Computed values

We ran HSE06 on C on the N site (site 4 of 5) in AlGaSc3N5 (space group #160) (site fraction 1/20) and found that its theoretical largest energy gap near the Fermi level is 1.498 eV and its theoretical highest occupied to lowest unoccupied eigenvalue gap is 0.000 eV.
When Si3As4 (space group #215) is calculated with PBE0, the theoretical largest energy gap near the Fermi level is 1.628 eV and the theoretical highest occupied to lowest unoccupied eigenvalue gap is 1.628 eV.
When the neutral As vacancy in AgCs2As (space group #63) (32-atom supercell) is calculated with HSE06, the theoretical largest energy gap near the Fermi level is 1.218 eV and the theoretical highest occupied to lowest unoccupied eigenvalue gap is 0.000 eV.
When a neutral Cd-on-Al antisite (site 1 of 2) in Al2CdS3Se (space group #1) (35-atom supercell) is calculated with DSH, the theoretical largest energy gap near the Fermi level is 3.084 eV, the theoretical highest occupied to lowest unoccupied eigenvalue gap is 0.622 eV, the net spin magnetisation per cell is 1 Bohr magnetons and the largest atomic spin magnetic moment is 0.323 Bohr magnetons.
We ran HSE06 on Si substituting for Al (next to 2 As and 2 P) in Ga3Al4P2As5 (space group I-4m2) (1 in 8) and found that its theoretical largest energy gap near the Fermi level is 1.595 eV and its theoretical highest occupied to lowest unoccupied eigenvalue gap is 0.000 eV.
When Cd on the Hg site (site 2 of 2) in ZnHg2MgS4 (space group #156) (Cd doping level: 5.56%) is calculated with r2SCAN+rVV10, the theoretical largest energy gap near the Fermi level is 0.808 eV and the theoretical highest occupied to lowest unoccupied eigenvalue gap is 0.808 eV.
In the lab, undoped TiZrBa2O6 (alloy, Pm-3m) shows a band gap of 3.3 eV (diffuse reflectance). When neutral interstitial Cu in TiZrBa2O6 (space group #225) (30-atom supercell) is calculated with r2SCAN+D3(BJ)-ATM, the theoretical largest energy gap near the Fermi level is 1.908 eV and the theoretical highest occupied to lowest unoccupied eigenvalue gap is 0.000 eV.
We ran r2SCAN+rVV10 on Cd4S3Se (space group C2/m) and found that its theoretical largest energy gap near the Fermi level is 0.354 eV and its theoretical highest occupied to lowest unoccupied eigenvalue gap is 0.354 eV.
We ran PBEsol on Au2Zn13Cd3Se12Te6 (space group #1) (small pair separation) and found that its theoretical largest energy gap near the Fermi level is 0.457 eV and its theoretical highest occupied to lowest unoccupied eigenvalue gap is 0.159 eV.
When undoped InAgGeSe4 (tetragonal) is measured, the band gap is 1.58 eV. When the neutral In vacancy in InAgGeSe4 (space group #82) (35-atom supercell) is calculated with GW (G0W0@r2SCAN) (remark: doubtful), the theoretical largest energy gap near the Fermi level is 1.038 eV.
We ran HSE06 on a neutral O vacancy (site 1 of 2) in LiCO2 (space group P21/c) (32-atom cell) (remark: doubtful) and found that its theoretical largest energy gap near the Fermi level is 2.968 eV.
When InGa2Al2N5 (space group Imm2) is calculated with LDA, the theoretical largest energy gap near the Fermi level is 1.854 eV and the theoretical highest occupied to lowest unoccupied eigenvalue gap is 1.854 eV.